DFT results

Ga3NAs2 (I-4m2) (+0.8% biaxial strain in the (001) plane) was studied in PET-OMat-S+D3(BJ) (machine-learned potential), where its volume equals 18.7 Å^3/atom. MoPt3Cu2 (P4/mmm) (+1% biaxial strain in the (001) plane) was studied in EAM (force field), where its total energy per atom referenced to zero strain equals 0.947 meV/atom and its average in-plane stress (σ_xx + σ_yy)/2 (tensile > 0) equals 1.082 GPa. Within MACE-MPA-0 (machine-learned potential), CoPtNi3Al3 (#99) is found to have a K_0 of 181 GPa. Mg4SSe2Te (I-42m) was studied in AM05, where its formation energy equals -1.15 eV atom⁻¹. Within SevenNet-l3i5 (machine-learned potential), La2FeRhO6 (#148) is found to have a Voigt–Reuss–Hill shear modulus of 56.85 GPa, a modulus of elasticity (Hill average) of 151.3 GPa, an elastic stiffness coefficient c11 of 245.8 GPa, an elastic stiffness coefficient c12 of 130.7 GPa, an elastic stiffness coefficient c13 of 102.0 GPa and an elastic stiffness coefficient c33 of 198.7 GPa. Pt5Cu7 (Cm) (+3% biaxial strain in the (001) plane) was studied in CHGNet 0.3.0 (machine-learned potential), where its total energy per atom referenced to zero strain equals 7.001 meV/atom and its average in-plane stress (σ_xx + σ_yy)/2 (tensile > 0) equals 2.408 GPa. Hf2Te3SeCl4 (Cm) was studied in HSE06+D3, where its theoretical energy band gap equals 1.10 eV. WRu3CoSi5 (#99) (biaxial ε_∥ = -1.2%, (001) plane) was studied in r2SCAN+rVV10, where its theoretical energy band gap equals 0.00 eV. Within GGA-PBEsol, Fe2CoNiB4 (#38) is found to have a magnetic moment per atom of 0.15 Bohr magnetons per atom. CaLa2RhO6 (#148) (biaxial ε_∥ = -0.75%, (0001) plane) was studied in OFR2 (remark: doubtful: the average over energy may be far from the value at the Fermi level itself, and can even change the other way), where its near-Fermi-level density of states (DOS, window half-width ≈ 0.2 eV) equals 0.522 states/eV per atom. Within TM, MgSc2Fe (#123) (biaxial ε_∥ = +1%, (001) plane) is found to have a volume of 19.1 Å^3/atom. Within DFT-LDA, BaYCu2Ge2 (#164) is found to have a volume of 20.8 Å^3/atom. Within DFT-LDA, A15 V3Si (Pm-3n) (+1.5% uniaxial strain along [111]) is found to have a near-Fermi-level density of states (DOS, window half-width ≈ 0.2 eV) of 1.505 states/eV per atom. CaPd3Si2 (#191) was studied in SevenNet-l3i5 (machine-learned potential), where its Voigt–Reuss–Hill shear modulus equals 46.54 GPa, its modulus of elasticity (Hill average) equals 124.0 GPa, its elastic stiffness coefficient c11 equals 165.1 GPa, its elastic stiffness coefficient c12 equals 77.26 GPa, its elastic stiffness coefficient c13 equals 104.0 GPa and its elastic stiffness coefficient c33 equals 238.6 GPa. Within GGA-PBEsol, SnGaF5 (#71) is found to have an effective mass of electrons of 0.57 m₀. Zr3In2 (#166) was studied in r²SCAN, where its crystal density equals 7.435 g/cc, its average distance from each atom to its closest neighbor equals 2.981 Å, its lattice constant a equals 5.009 Å, its c-axis length equals 15.52 Å and its mean first-shell distance at the Zr site equals 3.245 Å. Within PET-OMat-S (machine-learned potential), SrCo2Ga2 (#70) is found to have a volume of 18.8 Å^3/atom. Within GAM, ScTe (#194) (biaxial ε_∥ = -1%, (0001) plane) is found to have a volume of 26.0 Å^3/atom. As measured, unstrained ScTe (P63/mmc) has a volume of 24.71 Å³/atom (293 K, diffraction). Within rev-vdW-DF2, CaIn2S4 (#160) is found to have a volume of 25.8 Å^3/atom. As measured, CaIn2S4 (Fd-3m) has a volume of 22.33 Å³/atom (diffraction). Within HSE, SrB2MnO6 (R-3) (spins up-up-down) is found to have a theoretical energy band gap of 3.79 eV. L10 PtV was studied in GGA-PBEsol, where its volume equals 13.8 Å^3/atom. When it is measured, the volume is 14.08 Å³/atom (diffraction). Mg2TaPt4Si3 (#115) was studied in HSE, where its volume equals 16.8 Å^3/atom. Within PET-OMAD-S+D3(BJ) (machine-learned potential), Ca2Al2Te5 (#164) ((0001)-plane biaxial strain: +1.6%, cell clamped out of plane) is found to have a total energy per atom referenced to zero strain of 4.067 meV/atom and an average in-plane stress (σ_xx + σ_yy)/2 (tensile > 0) of 1.284 GPa. Rb2CdGeSe4 (I-4) (+1.5% shear strain between [100] and [001]) was studied in HSE, where its average distance from each atom to its closest neighbor equals 2.685 Å, its shortest center-to-vertex distance in the Cd coordination polyhedron equals 2.661 Å and its longest Cd bond length in the first coordination shell equals 2.667 Å. Within r²SCAN, double perovskite Ba2MgMoO6 is found to have a theoretical energy band gap of 2.48 eV. As measured, it has a band gap of 2.7 eV (powder, diffuse reflectance). BaSrLa2N2O2 (#160) (R3m ordering, 20% unlike pairs) was studied in GGA-PBEsol, where its configurational energy relative to the ordered R3m structure containing 40% unlike pairs equals 1.013 meV/atom. Within GGA-PBEsol, TaMnNiRh (#119) (+1.5% strain along the [001] axis, no transverse cell relaxation) is found to have an average distance from each atom to its closest neighbor of 2.640 Å, a shortest center-to-vertex distance in the Rh coordination polyhedron of 2.640 Å and a longest Rh bond length in the first coordination shell of 2.675 Å. anti-CdI2-type Ta2C was studied in r²SCAN, where its lattice constant a equals 3.114 Å, its c-axis length equals 4.945 Å, its crystal density equals 14.95 g/cc, its average distance from each atom to its closest neighbor equals 2.192 Å, its shortest center-to-vertex distance in the C coordination polyhedron equals 2.192 Å and its longest C bond length in the first coordination shell equals 2.192 Å. Measurements on it find a = 3.091 Å (α, hexagonal) and a density of 15.1 g/cm³ (298 K). GdMgAsO (#129) was studied in LC-ωPBE, where its largest local magnetic moment (spin contribution) equals 6.812 Bohr magnetons. C14H12CoN2O10 (#2) (at 4 GPa) was studied in PBEsol+DMFT, where its maximum long-time d-shell magnetic moment in the paramagnetic phase equals 2.826 Bohr magnetons and its largest equal-time local magnetic moment of any d shell equals 2.860 Bohr magnetons. Ge3Sn (#225) was studied in LAK, where its near-Fermi-level density of states (DOS, window half-width ≈ 0.2 eV) equals 0.586 states/eV per atom. Ba2Ag4InGe3 (#115) was studied in PET-OMAD-S (machine-learned potential), where its volume equals 23.0 Å^3/atom.